Simulation summary

We ran LDA on CdPbSb2 (I-42d) and found that its formation energy per atom is 0.11 eV per atom.
We ran WC on BaZnCuSi (R3m) and found that its electronic density of states near the Fermi level (within about 0.2 eV) is 0.596 states/eV per atom and its mean Fermi velocity ⟨vF⟩ is 4.316 10⁵ m/s.
When FePdCu2 (P4mm) (+2% [100] uniaxial strain) is calculated with r²SCAN, the calculated VBM–CBM gap is 0.00 eV.
We ran SevenNet-0 (machine-learned potential) on AgZn2AlO4 (I-42m) (remark: without LO-TO splitting) and found that its top zone-centre optical mode is 672 cm⁻¹.
When NbTi2C2N (Amm2) is calculated with RPA@r2SCAN (remark: doubtful: it includes the strain energy of another functional's geometry), the formation energy per atom is -0.54 eV per atom.
In experiments on unstrained ZrN (Fm-3m), the band gap is 0 eV (a metal, no gap). When B1 ZrN (-2.4% (111) biaxial strain) is calculated with GW (G0W0 from PBEsol), the calculated VBM–CBM gap is 0.00 eV.
We ran GGA-PBEsol on TiTa2Pt (Ama2) and found that its formation energy per atom is -0.55 eV per atom.
When Na2InGaSe4 (I-4) is calculated with PET-OMAD-S (machine-learned potential), the volume is 28.0 Å³ per atom.
We ran vdW-DF on GaAuBi2 (R3m) and found that its compression modulus is 33 GPa.
We ran PET-OMat-S (machine-learned potential) on Mg4ZnCdAs4 (Cm) and found that its formation energy per atom is -0.38 eV per atom.
We ran r²SCAN on Sr3CaLi2 (P4/mmm) (cell parameters taken from Sr3CaZn2) and found that its resistivity ρ at 300 K is 24.8 μΩ-cm.
We ran HSE on Mg2GeSi (Amm2) and found that its calculated VBM–CBM gap is 0.00 eV.
Experiment gives unstrained MoTe2 (hexagonal, P63/mmc) a density of 7.7 g/cm³ (298 K). We ran r2SCAN+rVV10 on 3R-MoTe2 (R3m) (-1.5% (0001) biaxial strain) and found that its cell length a is 3.497 Å, its lattice constant c is 21.61 Å, its mass per unit volume is 7.644 g/cm^3, its nearest-neighbor distance averaged over all atoms is 2.714 Å, its shortest Mo–neighbor distance in the first coordination shell is 2.714 Å and its d_max from Mo to its first coordination shell is 2.715 Å.
When RhSn2 (Fm-3m) is calculated with LDA (VWN) (remark: doubtful), the electronic density of states near the Fermi level (within about 0.4 eV) is 0.433 states/eV per atom.
When La3RuSb (Pm-3m) is calculated with HSE, the calculated VBM–CBM gap is 0.00 eV.
We ran HSE on Hf2Ag (I4/mmm) (on the lattice of Ti2Ag) and found that its calculated VBM–CBM gap is 0.00 eV.
We ran vdW-DF-cx on wurtzite CdS (P63mc) (+2.25% shear strain between [0001] and [1-100]) and found that its frequency of the lowest Γ-point optical mode (negative values denote imaginary frequencies) is 35.04 cm⁻¹.
When CoNi5 (P4/mmm) (-1.6% uniaxial strain along [110]) is calculated with r²SCAN, the frequency of the lowest Γ-point optical mode (negative values denote imaginary frequencies) is 109.0 cm⁻¹.
We ran MACE-MPA-0 (machine-learned potential) on Pt5InAl4 (P4/mmm) (remark: doubtful: the cell is unstable against strain in DFT) and found that its second-order elastic constant C11 is 110.9 GPa, its second-order elastic constant C12 is 169.3 GPa, its second-order elastic constant C13 is 155.5 GPa, its second-order elastic constant C33 is 208.8 GPa and its second-order elastic constant C44 is -67.97 GPa.
When Al3PAsSb (P3m1) is calculated with r²SCAN, the frequency of the lowest Γ-point optical mode (negative values denote imaginary frequencies) is 59.03 cm⁻¹, the Tr(κL)/3 at 300 K is 37.63 W/m-K, the lattice thermal conductivity perpendicular to the c axis at 300 K is 43.26 W/m-K, the κL along the c axis at 300 K is 26.39 W/m-K and the Tr(κL)/3 at 300 K with zero isotopic mass variance is 38.32 W/m-K.
When TaCoIrAl (Pmmm) (cell parameters taken from TaRuIrAl) is calculated with HSEsol, the calculated VBM–CBM gap is 0.00 eV.
When Hf2Ta2C3N (Pmmm) is calculated with r²SCAN, the volume is 11.6 Å³ per atom.
We ran HSE06+D3(BJ) on Zr2SnPtSe8 (P3m1) (+1% (0001) biaxial strain) and found that its volume is 23.2 Å³ per atom.
We ran r²SCAN on MgWS4 (P2/c) (remark: without LO-TO splitting) and found that its top zone-centre optical mode is 456 cm⁻¹.